r²SCAN predicts that Co₃SiW₂ Laves phase (remark: the magnetic order is undecided) has a net moment of 0.13 μB/atom.
r2SCAN+rVV10 gives trigonal CoF₂ [P3̄m1, trigonal] a density of 4.75 g/cm³, an energy above competing phases of 49 meV/atom and a cohesive energy of 4.47 eV/atom. In experiments on CoF2 (P42/mnm), the cohesive energy is 4.37 eV per atom (heats of formation). In experiments on CoF2 (rutile, P42/mnm), the density is 4.592 g/cm³ (298 K, X-ray density).
HSE06 predicts that marcasite-type RuSb₂ has a calculated band gap of 0.51 eV. Experiment gives it a band gap of 0.29 eV (marcasite, single crystal, electrical resistivity).
PBE gives orthorhombic AsCoTa [Pnma, orthorhombic] a volume of 14.0 Å³/atom.
HSE06 gives cubic AgLi₂Sb [F4̄3m, cubic] a calculated least direct gap of 0.91 eV.
r2SCAN+rVV10 predicts that BaCaI4 [C2/m] has a volume of 45.8 Å³/atom.
r²SCAN predicts that orthorhombic Er₂Re₂Si₃Ti [Cmcm, orthorhombic] has a volume of 16.7 Å³/atom.
r²SCAN predicts that Li12LaMg16 [I-43m] has a calculated band gap of 0.00 eV.
r2SCAN+rVV10 gives triclinic BeHAsO₄·H₂O [P1, triclinic] an energy of formation of -1.53 eV/atom.
r2SCAN+rVV10 gives cubic perovskite BaF₃Li a volume of 12.4 Å³/atom.
r²SCAN predicts that Nb2Co7 [Fmmm] has a net moment of 1.09 μB/atom.
r²SCAN predicts that tetragonal LaLiS₄Si [I4̄, tetragonal] has a calculated band gap of 2.00 eV. Experimentally, LaLiS4Si (Ama2) has a band gap of 3.71 eV.
r²SCAN gives the (221) surface of CePt3 [Pm-3m] a surface energy of 1.65 J/m2.
r2SCAN+U fit to orders, Monte Carlo gives triclinic F₆NbV [P1̄, triclinic] a Curie temperature by the fit to orders of 45 K.
HSEsol gives PbHgIn2Se4 [I422] a calculated band gap of 0.00 eV.
r²SCAN predicts that EuMgAs2 [P63/mmc] has a density of 5.63 g/cm³, an energy above competing phases of 168 meV/atom, a cohesive energy of 3.32 eV/atom and a states at Fermi level of 0.12 per eV per atom.
r2SCAN+U gives triclinic MnO₄Ta [P1̄, triclinic] a calculated band gap of 1.35 eV.
r²SCAN predicts that IrPb2 [Fd-3m] has a net moment of 0.00 μB/atom.
r2SCAN+rVV10 with independent particles and HSE06's gap, at long wavelengths predicts that tetragonal Br₅CsPb₂ (gap: HSE06, wavelength: 589, thickness: 500) has a long-wave refractive index by independent particles of 2.16 and a long-wave birefringence by independent particles of 0.082.
G0W0@r2SCAN (with r2SCAN's spin-orbit coupling added) gives Ra2MgTeO6 [R-3m] a calculated least direct gap by G0W0 with spin-orbit coupling of 5.31 eV and a calculated excess of the least direct gap over the band gap by G0W0 with spin-orbit coupling of 0.00 eV.
HSE06 predicts that RbBiMgMnO6 [P312] has a calculated band gap of 3.69 eV.
a study of an altermagnet's splitting in HSE06 (with r2SCAN's k-mesh correction) gives orthorhombic KNiO₄V [Pna2₁, orthorhombic] (remark: from a coarse k-mesh) a mean altermagnetic splitting in HSE06 of 0.016 eV.
an independent-particle absorption spectrum (r2SCAN, shifted to HSE06's gap) predicts that tetragonal CoH₅Sr₂ [P4/nmm, tetragonal] (gap: HSE06, wavelength: 589, thickness: 500) has a calculated height of the onset of absorption above the band gap of 0.20 eV, a spread of the onset of absorption between polarisations of 0.00 eV, an absorption coefficient at 589 nm of 13.22 per μm, a limiting solar efficiency of a film 500 nm thick of 25.9 %, a refractive index at 589 nm of 1.89 and a birefringence at 589 nm of 0.457.
PBE gives TbMg6 [R-3m] (no spin) a bulk modulus of 36 GPa.